Computed values

* CaPbSn2Te4 (Imma), Imma ordering, 62% unlike pairs: DFT (PBEsol) formation energy -0.62 eV per atom
* NbI5 (P-1), at 6 GPa: HSE06+D3(BJ) (remark: doubtful) mean electron effective mass 1.30 electron masses
* CaCrCoC2 (I-4m2): DFT (PBEsol) density of states within about 0.2 eV of the Fermi level 0.723 states/eV per atom, spin polarisation near the Fermi level -25.13 %, shear modulus (Hill average) 63.93 GPa, Young's modulus (Hill average) 162.0 GPa, elastic constant C11 295.9 GPa, elastic constant C12 70.18 GPa
* Sc2AlSb (Cmcm): MACE-MPA-0 (machine-learned potential) formation energy -0.61 eV per atom
* Rb2AgNiF6 (Fm-3m): r2SCAN meta-GGA density of states within about 0.2 eV of the Fermi level 0.140 states/eV per atom, spin polarisation near the Fermi level 100 %, largest spin moment on one atom 1.376 μB
* calcium sulfide (P6_3/mmc): HSE06 hybrid DFT volume 28.3 Å³ per atom [experimental value: CaS (Fm-3m): volume 23.03 Å³/atom (diffraction)]
* ordered SnSe0.75Te0.25, two-dimensional crystal: r2SCAN meta-GGA mean electron effective mass 0.19 electron masses
* ordered AgGaS0.5Te1.5 (Pm), P1 ordering, 50% unlike pairs: DFT (PBEsol) calculated band gap 0.00 eV
* Zr2MnRh (P4/mmm), P4/mmm ordering, 33% unlike pairs: r2SCAN-L density of states within about 0.4 eV of the Fermi level 0.460 states/eV per atom
* LuTaS4 (P2/m): BEEF-vdW formation energy -1.39 eV per atom
* Sn2GeSSe5 (P3m1): r2SCAN+rVV10 (remark: doubtful: the gap is so narrow that the bands may be inverted) hole mass (harmonic mean over directions) 0.565 m_e
* Pb4HgSeTe4 (I4/mmm): DFT (PBEsol) shear modulus (Hill average) 21.78 GPa, Young's modulus (Hill average) 55.78 GPa, elastic constant C11 66.33 GPa, elastic constant C12 41.32 GPa, elastic constant C13 12.51 GPa, elastic constant C33 117.5 GPa
* KIrS2 (P-3m1): MACE-MPA-0+D3(BJ) (machine-learned potential) shear modulus (Hill average) 38.86 GPa, Young's modulus (Hill average) 98.53 GPa, elastic constant C11 155.6 GPa, elastic constant C12 54.06 GPa, elastic constant C13 34.45 GPa, elastic constant C33 99.80 GPa
* MnNi3Co2 (Amm2): MEAM (force field) (remark: without LO-TO splitting) highest zone-center phonon frequency 296 cm⁻¹
* ordered YNi4Si0.5Ge0.5 (Immm): DFT (PBEsol) volume 13.3 Å³ per atom
* ordered SnS0.4Se0.2Te0.4 (R-3m), (0001)-plane biaxial strain: -0.8%: r2SCAN meta-GGA volume 27.8 Å³ per atom
* GaB2NP2 (P3m1): DFT (PBEsol) elastic constant C13 55.92 GPa, elastic constant C33 404.6 GPa, elastic constant C44 107.5 GPa, Poisson's ratio (Hill average) 0.188, Vickers hardness (empirical estimate) 19.90 GPa, longitudinal speed of sound in a polycrystal 9.301 km/s
* C4H21NO6 (P21/m), at 2 GPa: r2SCAN+D4 (remark: doubtful) hole mass (harmonic mean over directions) 3.659 m_e
* Sn3HfO8 (C222): DFT (PBEsol) shear modulus (Hill average) 47.48 GPa, Young's modulus (Hill average) 129.8 GPa, Poisson's ratio (Hill average) 0.367, longitudinal speed of sound in a polycrystal 5.833 km/s, transverse speed of sound in a polycrystal 2.677 km/s
* Ta5Hf4Ni (P4/mmm): BLYP density of states within about 0.2 eV of the Fermi level 1.222 states/eV per atom
* ScGa2BN4 (R3m): DFT (PBEsol) calculated band gap 2.31 eV
* ScCu2Co (P4/mmm), fixed ScIr2Co cell: DFT-LDA net magnetic moment 0.00 μB per atom
* LuCuO3 (R-3c): DFT (PBEsol) density of states within about 0.2 eV of the Fermi level 0.252 states/eV per atom
* TiSn2S3Se3 (R3), +2% uniaxial strain along [11-20]: rev-vdW-DF2 volume 23.9 Å³ per atom